| Crystal | Symmetry | Theory | Result | experimental value |
|---|---|---|---|---|
| orthorhombic CsLi2AlO3 | Ama2 | r2SCAN | D_calc 4.02 g/cm^3; signed distance to the hull of all other phases (positive above) 60 meV per atom; cohesive energy (E_coh) 4.65 eV per atom | - |
| hexagonal ZrCoSn | P-62m | r2SCAN | volume 18 Å³ per atom | volume 17.48 Å³/atom (diffraction) |
| pyrochlore Y2Ge2O7 | Fd-3m | HSE06 | computed bandgap 5.2 eV | - |
| orthorhombic ZnGaPS | Pmm2 | HSE06 | computed smallest direct band-gap energy Eg,dir 2.54 eV; computed Eg^SOC 2.54 eV | - |
| tetragonal TiNb2O3 | P4/mmm | r2SCAN | bulk elastic modulus 250 GPa | - |
| tetragonal HfTi3O8 | P-4m2 | r2SCAN+U | volume 12 Å³ per atom | - |
| rhombohedral Li3Mg22ZrGe13 | R3 | r2SCAN | volume 21 Å³ per atom | - |
| Tl2In32Se15S31 | Pm | HSE06 | ΔHf -0.6 eV per atom | - |
| hexagonal LaSi2 | P6/mmm | r2SCAN | D_calc 4.98 g/cm^3; signed distance to the hull of all other phases (positive above) 33 meV per atom; cohesive energy (E_coh) 5.09 eV per atom; D(EF) 0.69 per eV per atom | LaSi2 (tetragonal, I41/amd): density 5.14 g/cm³ (theoretical density) |
| Ca2Si3O8 | P21/c | HSEsol | computed smallest direct band-gap energy Eg,dir 6.25 eV; D_calc 2.76 g/cm^3; signed distance to the hull of all other phases (positive above) 70 meV per atom | - |
| rhombohedral Co5Au2Al6 | R-3m | r2SCAN | modulus of rigidity 81 GPa; E-modulus 208 GPa | - |
| monoclinic BaGeO3 | P2_1 | r2SCAN | Wulff-averaged surface energy 0.61 J m-2; fraction of the Wulff shape covered by the predominant {hkl} family 46 %; flatness of the equilibrium crystal shape 1.72 | - |
| Na2Ca6Mn8Si15H3O42(BO3) | P1 | r2SCAN+U | D_calc 3.38 g/cm^3; signed distance to the hull of all other phases (positive above) 35 meV per atom | - |
| tetragonal Li2CuSbSe4 | I-42m | PBEsol | D_calc 4.56 g/cm^3; signed distance to the hull of all other phases (positive above) 77 meV per atom | - |
| cubic SrPtTe | P2_13 | r2SCAN+rVV10 | ΔHf -1.1 eV per atom | - |
| triclinic Li2Mg3Ni2AlO8 | P-1 | r2SCAN+U | magnetic moment per atom 0.2 μ_B/atom | - |
| triclinic Sr7MnTaW7O32 | P1 | r2SCAN+U+rVV10 | bulk elastic modulus 71 GPa | - |
| rhombohedral Y3AgSiSe7 | R3 | r2SCAN+rVV10 | modulus of rigidity 23 GPa; E-modulus 58 GPa | - |
| tetragonal AgAuPbSn4Bi | I-4 | PBEsol | volume 26 Å³ per atom | - |
| cubic K4Ge3Si20 | Pm-3n | r2SCAN | magnetic moment per atom 0.0 μ_B/atom | - |
| CuGaO2 | Pna21 | DD-r2SCANH with spin-orbit coupling | computed bandgap 1.8 eV | band gap 1.47 eV (powder, diffuse reflectance absorption edge) |
| monoclinic TlBi5B10O24 | P2_1 | HSE06+D3 | ΔHf -2.0 eV per atom | - |
| trigonal NaLiSiB3 | P-3m1 | r2SCAN | bulk elastic modulus 53 GPa | - |
| orthorhombic KGd3O2NBr3 | Fmmm | PBEsol, at the ground state's structure | estimated depth of the Ce³⁺ 5d level below the conduction band edge -0.21 eV | - |